crystal  space group  system  experiment  method  remark  result
Zr3HfO8  Pmm2  +3% uniaxial strain along [001]  -  r2SCAN  -  calculated bandgap energy 4.78 eV
ordered In0.4Sc0.6N  C2/m, monoclinic  -  -  PBEsol  -  cell volume per atom 11.8 A^3/atom
Ti2NbTa2Si5  R3m, rhombohedral  -  -  r2SCAN+D3(BJ)-ATM  -  cell volume per atom 16.5 A^3/atom
BeIn2P2S  P-6m2, hexagonal  -  -  PBE  -  formation enthalpy -0.02 eV/atom
CoNi3Sn4  R3  -  -  r2SCAN  doubtful: it includes the strain energy of another functional's geometry  formation enthalpy 0.07 eV/atom
Si4Ge3C  P-43m, cubic  under biaxial strain of +1.5% in the (001) plane  -  r2SCAN+rVV10  -  D(EF) 0.034 states/eV per atom; strain energy 4.860 meV per atom; average of the two in-plane principal stresses (tension taken as positive) 2.836 GPa
Y2Ga2AlInN6  P1, triclinic  P1 ordered phase, 71% dissimilar pairs  -  PBE  -  unit-cell parameter a 5.377 Å; cell parameter along the b axis 6.004 Å; lattice constant c 6.020 Å; density ρ 5.341 g/cm³; average nearest-neighbor distance 2.008 Å
BaVS3  P63/mmc, hexagonal  -  -  LDA  doubtful: it includes the strain energy of another functional's geometry  formation enthalpy -1.55 eV/atom
Ca2SnPBr3  P4/mmm, tetragonal  -  -  MS2  -  formation enthalpy -1.41 eV/atom
antiperovskite Ca3PbO  Pm-3m  -  volume = 22.77 Å³/atom (diffraction)  r2SCAN+rVV10  -  cell volume per atom 22.6 A^3/atom
Pt4HfSi3  Pm, monoclinic  -  -  WC  -  cell volume per atom 16.2 A^3/atom
NbWAl10  P312  -  -  MACE-MPA-0 (machine-learned potential)  without LO-TO splitting  highest optical phonon frequency at Γ 346 cm⁻¹
Cu2In2Bi  P3m1, trigonal  -  -  PET-OMat-S (machine-learned potential)  -  formation enthalpy 0.11 eV/atom
V2WMoS8  Pmm2, orthorhombic  -  -  PBE+D3(BJ)  -  longest V bond length in the first coordination shell 2.363 Å
CuPt-ordered GaAs0.5Sb0.5  -  -  -  PBE  doubtful  density ρ 5.218 g/cm³
ZnNi3O4  R-3m, rhombohedral  under biaxial strain of +2% in the (0001) plane  -  mBJ  -  magnetic moment 0.00 μ_B/atom
Sr3SnTi2O9  P4/mmm, tetragonal  -  -  optB88-vdW  -  calculated bandgap energy 1.84 eV
AlB3N4  P-6m2, hexagonal  -  -  PBE+D3(BJ)  -  unit-cell parameter a 2.707 Å; lattice constant c 13.06 Å; density ρ 2.313 g/cm³; average nearest-neighbor distance 1.563 Å
ordered InP0.75Sb0.25  Amm2, orthorhombic  ε_[010] = +2.4%, uniaxial  -  SCAN  -  strain energy 4.032 meV per atom; uniaxial stress (tension positive) 2.182 GPa
HfSSe  -  ultrathin sheet  -  HSE06@PBE  -  ionisation energy 6.29 eV
Hf2Zr2SnS10  P-3m1, trigonal  under biaxial strain of +1.5% in the (0001) plane  -  r2SCAN+rVV10  -  CBM effective mass 0.66 m_e
Ag2NiSn  P4/nmm, tetragonal  -  -  PBEsol  -  cell volume per atom 16.1 A^3/atom
AgYS2  R-3m, rhombohedral  with the lattice vectors of KYS2  -  PBE  -  calculated minimum direct band gap 1.660 eV
Fe3CoPdAu  Amm2, orthorhombic  -  -  PBEsol  -  cell volume per atom 12.8 A^3/atom
ordered CdS0.625Se0.375  P3m1, trigonal  -  -  PBE  -  formation enthalpy -0.62 eV/atom
LaMnAsO  P4/nmm, tetragonal  at p = 4 GPa  LaMnAsO (ZrCuSiAs type, P4/nmm) at ambient pressure: band gap = 1.1 eV (approximate value)  HSE06  -  calculated bandgap energy 1.59 eV
Ag3Al5  P4/mmm  -  -  PBEsol  -  cell volume per atom 16.4 A^3/atom
ZrSi5N8  R-3m, rhombohedral  -  -  SevenNet-l3i5+D3(BJ) (machine-learned potential)  -  Hill-averaged shear modulus GH 172.3 GPa; E_Hill 426.3 GPa; stiffness matrix element C11 522.2 GPa; stiffness matrix element C12 163.8 GPa; stiffness matrix element C13 139.5 GPa; stiffness matrix element C33 502.4 GPa
CuAlPBr  -  sheet  -  r2SCAN  doubtful  work function φ 4.55 eV
MgZnSSe  P3m1, trigonal  -  -  LDA  -  formation enthalpy -1.09 eV/atom
GeZrO4  P21/m, monoclinic  ε_[010] = +1%, uniaxial  unstrained GeZrO4 (I41/a): volume = 10.41 Å³/atom (diffraction)  SevenNet-l3i5 (machine-learned potential)  -  cell volume per atom 12.1 A^3/atom
hcp Pd  -  -  -  PBE  -  stiffness matrix element C13 119.7 GPa; stiffness matrix element C33 248.7 GPa; stiffness matrix element C44 26.96 GPa